{"compound": "NaAgBr₂", "space_group": "P4/mmm", "method": "DFT-PBEsol", "hole mass (harmonic mean over directions) [m_e]": 0.568, "shear modulus (Hill average) [GPa]": 12.16, "Young's modulus (Hill average) [GPa]": 32.77, "elastic constant C11 [GPa]": 51.10, "elastic constant C12 [GPa]": 33.45}
{"compound": "SnGe₇SSe₇", "space_group": "Pm", "system": "uniaxially strained by +1.5% along [001]", "method": "optB88-vdW", "hole mass (harmonic mean over directions) [m_e]": 0.412}
{"compound": "AlCo2Ni", "space_group": "P21/m", "system": "on the lattice of IrCo2Ni", "method": "DFT-PBEsol", "mean distance to the nearest neighbour [Å]": 2.438, "mean distance from the Al site to its 12 nearest neighbours [Å]": 2.580}
{"compound": "indium monotelluride-II", "system": "-3% strain along [001], no Poisson relaxation", "method": "DFT-PBE", "density of states within about 0.2 eV of the Fermi level [states/eV per atom]": 0.487, "mean Fermi velocity [10⁵ m/s]": 9.241, "uniaxial stress, positive in tension [GPa]": -2.944}
{"compound": "Li₆O₂ClBr", "space_group": "P4/mmm", "method": "PBEsol+D3(BJ)", "formation energy [eV per atom]": -2.02}
{"compound": "fcc cobalt", "measured": "volume = 11.17 Å³/atom (diffraction)", "method": "DFT-r2SCAN", "volume [Å³ per atom]": 10.9}
{"compound": "SnSi₇C₈", "space_group": "P3m1", "system": "uniaxially strained by -2% along [0001]", "method": "PBE+D3", "computed band gap [eV]": 1.12}
{"compound": "B2 CuPd", "system": "-1% biaxial strain parallel to (001)", "method": "DFT-PBEsol", "remark": "doubtful", "density of states within about 0.2 eV of the Fermi level [states/eV per atom]": 0.711}
{"compound": "BiSbS₃", "space_group": "C2/m", "method": "DFT-PBE", "remark": "doubtful: it includes the strain energy of another functional's geometry", "formation energy [eV per atom]": -0.26}
{"compound": "Ag (silver)", "space_group": "Fm-3m", "measured": "C44 = 45.4 GPa (cubic, 298 K), Poisson's ratio = 0.366 (300 K), longitudinal speed of sound = 3.71 km/s (polycrystal), transverse speed of sound = 1600 m/s, Debye temperature = 215 K (fcc)", "method": "optB88-vdW", "elastic constant C44 [GPa]": 49.65, "Poisson's ratio (Hill average)": 0.369, "longitudinal speed of sound in a polycrystal [km/s]": 3.776, "transverse speed of sound in a polycrystal [km/s]": 1.718, "elastic Debye temperature [K]": 220.9}
{"compound": "BaBi2", "space_group": "P6/mmm", "system": "on the lattice of BaSb2", "method": "LAK", "density of states within about 0.2 eV of the Fermi level [states/eV per atom]": 0.550}
{"compound": "TiPbS₂Se₂", "space_group": "P3m1", "system": "keeping the TiSnS₂Se₂ lattice", "method": "optB88-vdW", "density of states within about 0.2 eV of the Fermi level [states/eV per atom]": 0.292}